DFT results

According to r2SCAN, triclinic TaV2Ru3Co3Pt3 in P-1 has an atomic volume of 13 Å³ per atom.
According to r2SCAN0, tetragonal GaAlN2 in P4/mmm has an atomic volume of 9 Å³ per atom.
According to HSE03, Ba2CuO3 in Immm (+1% uniaxial strain along [001]) has an atomic volume of 17 Å³ per atom.
At the PET-MAD-S 1.6 (machine-learned potential) level, monoclinic Na2N2Cl in C2/m shows an atomic volume of 17 Å³ per atom.
At the Stillinger-Weber (force field) level, rhombohedral CdHgSeTe in R3m ((0001) biaxial strain, ε = +1%) shows an atomic volume of 31 Å³ per atom.
At the r2SCAN+D3(BJ) level, orthorhombic SbF3 in Ama2 shows an atomic volume of 16 Å³ per atom. In experiments on it, the volume is 16.76 Å³/atom (diffraction).
At the r2SCAN+D3(BJ) level, monoclinic AuPS2 in Cm (under uniaxial strain of +1.6% in the [001] direction) shows an atomic volume of 22 Å³ per atom.
According to PBEsol, L12 Pt3Sn in Pm-3m ((001) biaxial strain, ε = +1%) has an atomic volume of 16 Å³ per atom. In the lab, unstrained Pt3Sn (Pm-3m) shows a volume of 16.00 Å³/atom (diffraction).